{"formula": "In₄Al₃P₇", "sg": "I4̄m2", "xc": "r2SCAN", "formation energy from the elements [eV per atom]": -0.52}
{"formula": "Tl₂S₅", "sg": "P2₁2₁2₁", "experimental value": "volume = 25.97 Å³/atom (diffraction)", "xc": "r2SCAN+rVV10", "volume per atom [Å^3/atom]": 25.7}
{"formula": "BaPb₃O", "sg": "P4/nmm", "xc": "r2SCAN", "shear modulus [GPa]": 8, "Young's modulus E [GPa]": 22}
{"formula": "orthorhombic CaSnO₃", "experimental value": "bulk modulus = 163 GPa (high-pressure diffraction)", "xc": "r2SCAN", "bulk elastic modulus [GPa]": 166}
{"formula": "ScRu₂Ge₂", "sg": "I4/mmm", "case": "element: Sc", "xc": "r2SCAN, harmonic", "r2SCAN rms vibrational amplitude of Sc per Cartesian direction at 298 K [Å]": 0.133}
{"formula": "SnP (010)", "sg": "Cmcm", "xc": "r2SCAN", "specific surface energy [J/m2]": 0.10}
{"formula": "KCaVO₄", "sg": "Cc", "xc": "HSE06", "net magnetization [Bohr magnetons per atom]": 0.00}
{"formula": "BaCo₂Al₉", "sg": "P6/mmm", "xc": "r2SCAN", "bulk elastic modulus [GPa]": 90}
{"formula": "V₃O₃Cl₂F", "sg": "I4/m", "xc": "r2SCAN+U", "volume per atom [Å^3/atom]": 16.9}
{"formula": "BiCdO₃", "sg": "R3", "xc": "r2SCANh", "net magnetization [Bohr magnetons per atom]": 0.00}
{"formula": "CsNaY3(O2)F9", "sg": "P-6m2", "xc": "r2SCAN+rVV10", "ρ_calc [g/cm3]": 4.12, "E_hull (compound itself excluded from the hull) [meV atom⁻¹]": 60, "cohesive energy [eV per atom]": 5.56}
{"formula": "BO", "sg": "Pnnm", "xc": "HSE06", "computed min. direct gap [eV]": 5.59}
{"formula": "NaBaNb₂O₆ (211)", "sg": "Fm3̄m", "xc": "r2SCAN", "specific surface energy [J/m2]": 1.32}
{"formula": "Ga₂Ge₂TeSe", "sg": "R3m", "xc": "r2SCAN+D4", "ρ_calc [g/cm3]": 5.23, "E_hull (compound itself excluded from the hull) [meV atom⁻¹]": 15}
{"formula": "Al4V2O11", "sg": "R32", "xc": "r2SCAN+D4", "computed min. direct gap [eV]": 3.29}
{"formula": "YCo₄Sn₃Sb₉", "sg": "R3", "case": "temperature: 300, bands: hse06, carriers: electrons, doping: 19", "xc": "strained cells' stresses (r2SCAN+rVV10)", "input longitudinal modulus for the AMSET calculation [GPa]": 164}
{"formula": "NaCaLa₂Rh₄O₁₂", "sg": "Pm", "xc": "r2SCAN", "volume per atom [Å^3/atom]": 11.8}
{"formula": "MgSnAsP", "sg": "I212121", "xc": "r2SCAN+rVV10", "bulk elastic modulus [GPa]": 59}
{"formula": "Tl2MgSe2", "sg": "R-3m", "xc": "HSE06", "computed band gap E_g [eV]": 0.59}
{"formula": "Sr3Pb3Cu3Sn3SbS16", "sg": "R3c", "case": "temperature: 300", "xc": "Boltzmann equation in PET-MAD, on a structure that the potential relaxed and DFT didn't", "direction-averaged lattice thermal conductivity at 300 K from the phonon BTE with a machine-learning interatomic potential [W/mK]": 0.41, "κ_ph at 300 K along the most thermally conductive direction, from the BTE using a machine learning potential (MLP) [W/mK]": 0.42, "MLIP-BTE phonon thermal conductivity at 300 K, minimised over all directions [W/mK]": 0.40, "max/min LTC anisotropy at 300 K (MLIP-BTE)": 1.07, "MLIP-BTE average κ_lat at 300 K with no isotope scattering [W/mK]": 0.41, "mean ratio of phonon linewidth to phonon frequency at 300 K from the Boltzmann equation with MLIP force constants [%]": 6.83}
{"formula": "Sc3SiSe2", "sg": "Immm", "case": "spin-orbit: if heavy", "xc": "r2SCAN", "lowest principal value of ρ_e-ph at 300 K from r2SCAN with any correction for spin-orbit interaction [uOhm cm]": 16.69, "resistivity along the most resistive direction divided by that along the least resistive (r²SCAN, any spin-orbit correction included)": 1.28, "phonon-limited resistivity at 77 K from the Ziman formula (r2SCAN, including any spin-orbit correction) [uOhm cm]": 2.17, "phonon-limited TCR at 300 K (r2SCAN, including any SOC correction) [% per K]": 0.385, "τ_Drude (300 K, r2SCAN, SOC-corrected where applicable) [fs]": 16.5, "unscreened plasma frequency (r2SCAN, spin-orbit corrected where applicable) [eV]": 3.93}
{"formula": "NaTlSe", "sg": "F4̄3m", "xc": "r2SCAN", "r2SCAN-calculated ε_inf": 6.25}
{"formula": "LiNb₂Pd", "sg": "P4/nmm", "case": "spin-orbit: if heavy", "xc": "linear response in r2SCAN", "electron-phonon coupling strength": 0.69}
{"formula": "Cs₂ZrBi₂ (110)", "sg": "Ibam", "xc": "r2SCAN", "specific surface energy [J/m2]": 0.15}